First-principles data

Task: estimate the DFT-HSE06 result for SrNiSi (space group P4/nmm, tetragonal) (remark: without LO-TO splitting).
Answer: highest-frequency Γ mode without LO–TO splitting 352 1/cm

Q: What does DFT-PBEsol give for CaMg2P2 (space group P-3m1) (remark: without LO-TO splitting)?
A: The highest-frequency Γ mode without LO–TO splitting is 328 1/cm.

Task: estimate the MACE-MPA-0 (machine-learned potential) result for B20 cobalt monosilicide (uniaxially strained by +3% along [111]) (remark: without LO-TO splitting).
Answer: highest-frequency Γ mode without LO–TO splitting 407 1/cm
As measured, unstrained CoSi (B20 cubic, P213) has a highest zone-centre phonon of 423.4 cm⁻¹ (single crystal, 40 K, inelastic neutron scattering).

Q: What does DFT-PBEsol give for Ba3Y4O9 (space group R-3, rhombohedral) (in the unit cell of Ba3In4O9) (remark: without LO-TO splitting)?
A: The highest-frequency Γ mode without LO–TO splitting is 767 1/cm.

Task: estimate the DFT-r2SCAN result for Hf2Cr3Mn (space group R-3m) (+3.6% uniaxial strain along [11-20]) (remark: without LO-TO splitting).
Answer: highest-frequency Γ mode without LO–TO splitting 343 1/cm

Task: estimate the DFT-r2SCAN result for Cu2ZrP2 (space group P-3m1, trigonal) (uniaxially strained by +3% along [0001]) (remark: without LO-TO splitting).
Answer: highest-frequency Γ mode without LO–TO splitting 335 1/cm

Task: estimate the DFT-r2SCAN result for KTlO2 (space group P63/mmc, hexagonal) (remark: without LO-TO splitting).
Answer: highest-frequency Γ mode without LO–TO splitting 441 1/cm

Task: estimate the DFT-PBEsol result for Mg2Zn3STe4 (space group R3m, rhombohedral) (biaxial ε∥ = +1%, (11-20) plane) (remark: without LO-TO splitting).
Answer: highest-frequency Γ mode without LO–TO splitting 348 1/cm

Task: estimate the HISS result for RuNi3Al4 (space group P4/mmm, tetragonal) (remark: without LO-TO splitting).
Answer: highest-frequency Γ mode without LO–TO splitting 440 1/cm

Q: What does MACE-MPA-0 (machine-learned potential) give for VRu2 (space group Immm) (+0.8% biaxial strain in the (100) plane) (remark: without LO-TO splitting)?
A: The highest-frequency Γ mode without LO–TO splitting is 173 1/cm.

Task: estimate the DFT-r2SCAN result for GaAl2P2Sb (space group I-4m2, tetragonal) (at 3 GPa) (remark: without LO-TO splitting).
Answer: highest-frequency Γ mode without LO–TO splitting 438 1/cm

Q: What does Stillinger-Weber (force field) give for Cd5SSe4 (space group R3m, rhombohedral) (remark: without LO-TO splitting)?
A: The highest-frequency Γ mode without LO–TO splitting is 358 1/cm.

Task: estimate the PET-OMAD-S+D3(BJ) (machine-learned potential) result for sulphur dioxide (space group Aea2, orthorhombic) (remark: without LO-TO splitting).
Answer: highest-frequency Γ mode without LO–TO splitting 1277 1/cm
In experiments on it, the highest zone-centre phonon is 1322 cm⁻¹ (infrared absorption).

Task: estimate the DFT-r2SCAN result for YScAg4 (space group C2/m, monoclinic) (+1.5% biaxial strain parallel to (010), zero out-of-plane strain) (remark: without LO-TO splitting).
Answer: highest-frequency Γ mode without LO–TO splitting 209 1/cm

Q: What does PET-OMat-S (machine-learned potential) give for TaIrSi2 (space group Pmc21, orthorhombic) (remark: without LO-TO splitting)?
A: The highest-frequency Γ mode without LO–TO splitting is 460 1/cm.

Task: estimate the DFT-PBEsol result for LiCuGa2Se4 (space group I-4, tetragonal) (uniaxially strained by +0.75% along [110]) (remark: without LO-TO splitting).
Answer: highest-frequency Γ mode without LO–TO splitting 368 1/cm